Simulation summary

Formula, Space group, System, Functional, Lowest direct QP gap from one-shot GW starting from r2SCAN [eV], Direct QP gap minus fundamental QP gap (G_0W_0 from r2SCAN) [eV], measured
AlGaSrO4, "P2_1, No. 4", start: r²SCAN, G0W0@r²SCAN, 6.70, 0.07, -
trigonal Mg3As2, -, start: r²SCAN, G0W0@r²SCAN, 2.11, 0.14, "Mg3As2 (cubic, Ia-3): band gap = 2.6 eV"
Na3PO2S2, "Cm, No. 8", start: r²SCAN, G0W0@r²SCAN, 6.58, 0.59, -
ZnHgAsO4, "P-1, No. 2", start: r²SCAN, G0W0@r²SCAN, 4.68, 0.26, -
MgKAs, "P4/nmm, No. 129", start: r²SCAN, G0W0@r²SCAN, 2.56, 0.05, -
rutile ZnF2, P42/mnm, -, G0W0@r²SCAN, 7.96, 0.00, band gap = 7.0 eV
ScLiSe2, "R-3m, No. 166", start: r²SCAN, G0W0@r²SCAN, 3.57, 0.96, -
CsSnCl3, R3m, -, G0W0@r²SCAN, 2.50, 0.00, "CsSnCl3 (cubic perovskite, Pm-3m): band gap = 2.83 eV (powder, 300 K, UV-visible diffuse reflectance)"
RhScTe, "F-43m, No. 216", start: r²SCAN, G0W0@r²SCAN, 0.73, 0.00, -
Ta2Ba2O7, "Cmcm, No. 63", -, G0W0@r²SCAN, 4.93, 0.00, -
LiNbO3-type ZnSnO3, R3c, start: r²SCAN, G0W0@r²SCAN, 3.56, 0.00, band gap = 3.4 eV
Rb2B2Se7, C2/c, -, G0W0@r²SCAN, 3.62, 0.07, -